Simulation summary

We ran optB88-vdW on TaHfC (P3m1, No. 156) and found that its near-Fermi-level density of states (DOS, window half-width ≈ 0.2 eV) is 0.929 states/eV per atom and its mean Fermi speed is 3.019 10⁵ m/s.
When Zn4Co6O13 (Fmm2, No. 42) is calculated with PBE+U, the cell volume per atom is 13 Å3/atom.
When ordered K0.5Li0.5TaO3 (C2, No. 5) ((010) in-plane biaxial strain of +2%) is calculated with GGA-PBEsol, the CBM effective mass is 1.88 m_e.
When Sc2YAl3N6 (C2/m) is calculated with GGA-PBE, the CBM effective mass is 0.29 m_e.
Experimentally, GaP0.2As0.8 (alloy, F-43m) has a band gap of 1.67 eV (polycrystal, 1e+17 carriers per cm³, 300 K, direct, electroreflectance). We ran WC on Ga5PAs4 (I-4) (+0.75% biaxial strain in the (001) plane) and found that its computed energy band gap is 0.5 eV.
When TaNb3P4 (C2) (-3% biaxial strain in the (001) plane) is calculated with PET-OMat-S (machine-learned potential), the cell volume per atom is 15 Å3/atom.
When TiNbAl4 (F222, No. 22) is calculated with GGA-PBE, the cell volume per atom is 17 Å3/atom.
When WMo4 (I4/mmm) is calculated with DFT-LDA, the near-Fermi-level density of states (DOS, window half-width ≈ 0.2 eV) is 0.953 states/eV per atom.
We ran GGA-PBEsol on AgCu3As4S4 (Pm, No. 6) ((001) in-plane biaxial strain of -1%) and found that its near-Fermi-level density of states (DOS, window half-width ≈ 0.4 eV) is 0.103 states/eV per atom, its strain-induced change in total energy is 1.604 meV per atom and its ⟨σ_∥⟩ (tension positive) is -1.238 GPa.
We ran GGA-PBE on ordered PdTeSe0.5S0.5 (P3m1, No. 156) (ordering with P3m1 symmetry, 25% of pairs unlike) and found that its near-Fermi-level density of states (DOS, window half-width ≈ 0.4 eV) is 0.462 states/eV per atom.
We ran GGA-PBE on ordered Mg0.25Zn0.75Sn0.5Si0.5N2 (C2, No. 5) (-1.2% [100] uniaxial strain) and found that its harmonic mean of the directional hole effective masses is 1.201 m_e, its strain-induced change in total energy is 1.185 meV per atom and its uniaxial stress (tension positive) is -2.516 GPa.
In the lab, unstrained WS2 (P63/mmc) shows a volume of 17.68 Å³/atom (diffraction). When WS2 (tungsten disulphide) (P63/mmc, No. 194) ((0001) in-plane biaxial strain of +3.6%) is calculated with GFN1-xTB (tight binding), the cell volume per atom is 18 Å3/atom.